DFT results

Task: estimate the SCAN+rVV10 result for a two-dimensional (2D) nanosheet of scandium sesquiselenide (Sc$_2$Se$_3$) in P-3m1, #164 (2 layers thick).
Answer: calculated smallest direct gap 2.254 eV
In experiments on bulk Sc2Se3 (Fddd), the band gap is 2.13 eV.

Q: What does HSE06+D3(BJ) give for a sheet of In2Te3 in P1 (2 layers)?
A: The calculated smallest direct gap is 0.957 eV.
In experiments on bulk In2Te3 (F-43m), the smallest direct gap is 1.14 eV (298 K).

Task: estimate the DFT-HSE06 result for the (11-20) surface plane of lanthanum lutetium oxide (LaLuO$_3$) in P3m1, #156 (film thickness 5.6 Å).
Answer: calculated smallest direct gap 3.967 eV
In the lab, LaLuO3 (Pnma) shows an optical gap of 5.6 eV (at an unstated temperature, on a single crystal).

Q: What does DFT (LDA) give for the (110) surface plane of indium tin iodide (InSnI$_3$) in C2/m, #12 (film thickness 8.6 Å)?
A: The calculated smallest direct gap is 2.099 eV.